r2SCAN0 gives O4SnTi [F-43m, No. 216] a calculated lowest direct band-gap energy E_dir of 6.881 eV. HSE06@PBE predicts that Al2BaO6Zr [R32, No. 155] has a calculated lowest direct band-gap energy E_dir of 5.038 eV. DFT-r2SCAN gives scheelite SrWO4 [I41/a] a calculated lowest direct band-gap energy E_dir of 4.846 eV. HSE06@PBE predicts that AuInS3 [Cc, No. 9] (+0.75% (001) biaxial strain) has a calculated lowest direct band-gap energy E_dir of 2.427 eV. GW (G0W0@PBE) gives HfO4Sn [F-43m, No. 216] a calculated lowest direct band-gap energy E_dir of 6.158 eV. RPBE predicts that ordered Mg0.25Zn0.75S [Pm, No. 6] (under uniaxial strain of +2.4% in the [010] direction, other dimensions fixed) has a calculated lowest direct band-gap energy E_dir of 2.287 eV. Measurements on Mg0.25Zn0.75S (alloy, P63mc) find a band gap of 3.95 eV (film, 300 K, optical transmission). HSE03 gives epsilon-indium(II) selenide (-1.5% (0001) biaxial strain) a calculated lowest direct band-gap energy E_dir of 1.188 eV. When unstrained InSe (P-6m2) is measured, the band gap is 1.31 eV (4 K, near-band-edge photoluminescence peak). PBE0@PBE gives Na2OS [P31m, No. 157] (-2% (0001) biaxial strain) a calculated lowest direct band-gap energy E_dir of 3.555 eV. DFT-HSE06 gives Li2MoO6Sn [R3, No. 146] a calculated lowest direct band-gap energy E_dir of 3.555 eV. B3LYP gives ordered InP0.5As0.5 [P-4m2, No. 115] a calculated lowest direct band-gap energy E_dir of 1.085 eV. B3LYP gives Pb2ZrTiO6 [P4mm] a calculated lowest direct band-gap energy E_dir of 4.538 eV. DFT (LDA) predicts that Pb7S5Te2 [C2/m] has a calculated lowest direct band-gap energy E_dir of 0.225 eV. PBE+D3(BJ) predicts that InGa3TeSe3 [P3m1] (-2.4% biaxial strain in the (0001) plane, other dimensions held) has a calculated lowest direct band-gap energy E_dir of 0.758 eV. DFT (LDA) gives cubic SrTiO3 [Pm-3m] (at 6 GPa) a calculated lowest direct band-gap energy E_dir of 2.164 eV. In the lab, SrTiO3 (cubic perovskite, Pm-3m) at ambient pressure shows a smallest direct gap of 3.75 eV. DFT-PBE gives ordered In0.5Al0.5N [Pmc2_1, No. 26] (+2.4% (001) biaxial strain) a calculated lowest direct band-gap energy E_dir of 1.208 eV. Experimentally, In0.5Al0.5N (alloy, wurtzite, P63mc) has an optical gap of 2.56 eV (film, sputtered on sapphire, degenerate n-type 10^20-10^21 cm-3, Burstein-Moss shifted). DFT (LDA) predicts that AlAsGa2Sb2 [Imm2, No. 44] has a calculated lowest direct band-gap energy E_dir of 0.266 eV.